Calculated properties

Calculations on SnTi3Se8 in P-4 with DFT-PBEsol yield a theoretical band gap of 0.87 eV.
With DFT-HSE06, we obtain for Al3PAs2 in P3m1 a theoretical smallest direct gap of 2.831 eV.
Calculations on SrTl in Pm-3m (lattice parameters set to SrHg values) with DFT-r2SCAN (remark: without LO-TO splitting) yield a highest zone-center phonon of 103 cm⁻¹.
Calculations on Sr2HfGeO6 in Fm-3m with DFT-r2SCAN yield a theoretical band gap of 5.38 eV.
Calculations on Ta2NbC3 in P-62m (at 4 GPa) with AM05 yield a density of states at the Fermi level of 0.658 states/eV per atom.
Calculations on rutile germania in P42/mnm (+1.5% shear, axes [110] and [001]) with DFT-PBEsol yield a theoretical smallest direct gap of 1.142 eV. Experimentally, unstrained GeO2 (rutile, P42/mnm) has a band gap of 4.68 eV (10 K, optical absorption).
Calculations on Cd2YCP in P4mm (on the lattice of Mg2YCP) with DFT-PBEsol yield a density of states within about 0.2 eV of the Fermi level of 0.210 states/eV per atom.
Calculations on YGaN2 in P4/mmm (at 3 GPa) with WC (remark: doubtful) yield a density of states within about 0.2 eV of the Fermi level of 0.141 states/eV per atom.